Simulation summary

cubic AlAg2Mg [Fm-3m] | PBEsol+D3(BJ) | atomic volume 15.9 Å3/atom
pyrite-type GeO2 | GGA-PBE | atomic volume 9.0 Å3/atom; vs measured: GeO2 (P42/mnm): volume 9.20 Å³/atom (diffraction)
hexagonal AgAs [P63/mmc] | PET-OMAD-S (machine-learned potential) | atomic volume 19.3 Å3/atom
monoclinic AlSe [C2/m] | rev-vdW-DF2 | atomic volume 25.7 Å3/atom
monoclinic SnMg5O6 [C2/m] | SevenNet-0 (machine-learned potential) | atomic volume 10.9 Å3/atom
hexagonal Mn4Hf9P [P63/mmc] | GGA-PBE | atomic volume 18.1 Å3/atom
cation-ordered wurtzite WZn3N4 | PET-OMat-S (machine-learned potential) | atomic volume 12.6 Å3/atom
monoclinic Ni3PtSi4 [Pm], (001) in-plane biaxial strain of -0.5% | revPBE | atomic volume 13.1 Å3/atom
rock-salt GeC, (001) in-plane biaxial strain of -3% | GFN1-xTB (tight binding) | atomic volume 10.2 Å3/atom
rhombohedral ScBiSTe2 [R3m] | LDA | atomic volume 27.0 Å3/atom
orthorhombic MoW2TaS8 [Pmm2] | PBE+D3(BJ) | atomic volume 17.7 Å3/atom
tetragonal NiPtCo2Fe2 [P4mm], (001) in-plane biaxial strain of -2.4% | MACE-MPA-0 (machine-learned potential) | atomic volume 12.1 Å3/atom
tetragonal Fe2CdO4 [I41/amd] | PET-OMat-S (machine-learned potential) (remark: doubtful) | atomic volume 12.3 Å3/atom
trigonal ordered In0.5Al0.5N [P3m1], at a pressure of 4.5 GPa | PET-OMat-S (machine-learned potential) | atomic volume 12.9 Å3/atom
monoclinic InScY2N4 [P2/m], (001) in-plane biaxial strain of -1.6% | LDA | atomic volume 12.6 Å3/atom
rhombohedral InScY6N8 [R-3m] | r²SCAN | atomic volume 14.0 Å3/atom
zinc-blende InSb [F-43m] | r²SCAN | atomic volume 35.3 Å3/atom; vs measured: volume 34.12 Å³/atom (diffraction)
tetragonal ordered Hf0.75Zr0.25N [I4/mmm] | GGA-PBE | atomic volume 11.8 Å3/atom
Li2Ta2P3Cl3 [Amm2] | PET-OMat-S (machine-learned potential) | atomic volume 18.6 Å3/atom
rhombohedral YScO3 [R-3c] | MACE-MPA-0 (machine-learned potential) | atomic volume 14.6 Å3/atom
HfMoCSi [R3m] | GGA-PBEsol | atomic volume 14.0 Å3/atom
hexagonal MoW2N3 [P-6m2] | GGA-PBE | atomic volume 10.4 Å3/atom
orthorhombic Nb8C3N5 [Amm2] | GGA-PBEsol | atomic volume 10.9 Å3/atom
C54 TiGe2 [Fddd] | r²SCAN | atomic volume 15.8 Å3/atom; vs measured: volume 15.97 Å³/atom (diffraction)